DFT results

At the r2SCAN+rVV10 level, tetragonal Bi<sub>2</sub>TaTi [#100] shows a density of 11.85 g/cm³, an energy above competing phases of 60 meV/atom, a cohesive energy of 4.68 eV/atom and a states at Fermi level of 0.50 per eV per atom.
According to r2SCAN meta-GGA, CoGeS3 [P42/mnm] has a shear modulus of 17 GPa and a Young's modulus of 44 GPa.
According to HSE06 hybrid DFT, trigonal ZnMgSe<sub>2</sub> [#156] has a net magnetic moment of 0.0 μB/atom.
At the isotropic Eliashberg theory in PBEsol level, Ti3P-type Nb<sub>3</sub>Si [#86] shows a superconducting temperature by isotropic Eliashberg theory of 0.3 K. When Nb3Si (P42/n) is measured, the superconducting temperature is 0.3 K (Ti3P type).
At the r2SCAN+rVV10 level, monoclinic Nb<sub>2</sub>O<sub>5</sub> [#15] shows a volume of 10 Å³/atom. As measured, Nb2O5 (I4/mmm) has a volume of 14.29 Å³/atom (diffraction).
According to PBEsol+DMFT at 600 K with a fixed double counting, paramagnetic, cubic TiMn<sub>3</sub>Te<sub>4</sub> [#215] (double counting: fixed, bands: pbesol, kelvin: 600) has a paramagnet's gap by DMFT of 0.0 eV, a paramagnet's largest lasting local moment along one axis by DMFT of 4.31 μB and a largest instantaneous local moment along one axis by DMFT of 4.36 μB.
At the r2SCAN+U level, orthorhombic MnBeF<sub>6</sub> [#44] shows a mean voltage with Li down to 1.5 V of 3.35 V, a capacity for Li down to 1.5 V of 602 mAh/g and a change of volume with Li down to 1.5 V of 19 %.
According to r2SCAN meta-GGA, YIn2N3 [P3m1] has a volume of 15 Å³/atom.
According to r2SCAN meta-GGA, tetragonal PtCo<sub>2</sub>Sb [#119] has a volume of 14 Å³/atom.
According to r2SCAN meta-GGA, triclinic NbHfBa<sub>2</sub>Te<sub>6</sub> [#2] has a net magnetic moment of 0.0 μB/atom.
At the r2SCAN meta-GGA level, BeS [P63mc] shows a density of 2.36 g/cm³, an energy above competing phases of -1218 meV/atom and a cohesive energy of 4.60 eV/atom. In experiments on BeS (F-43m), the cohesive energy is 824 kJ/mol (heats of formation). In experiments on BeS (ZnS type, F-43m), the density is 2.36 g/cm³.
At the r2SCAN meta-GGA level, monoclinic Fe<sub>2</sub>Mg<sub>2</sub>Se<sub>5</sub> [#12] shows a formation energy of -0.8 eV/atom.
At the r2SCAN meta-GGA level, monoclinic VNbO<sub>5</sub> [#12] shows a computed band gap of 2.2 eV.
According to r2SCAN meta-GGA, orthorhombic PtZnBaTe<sub>3</sub> [#31] has a volume of 30 Å³/atom.
According to r2SCAN meta-GGA, a (001)-oriented tetragonal AlFe<sub>8</sub>TaHf<sub>2</sub> surface [#115] has a surface energy of 2.4 J/m2.
At the r2SCAN meta-GGA level, monoclinic ZrB<sub>3</sub> [#12] shows a formation energy of -0.7 eV/atom.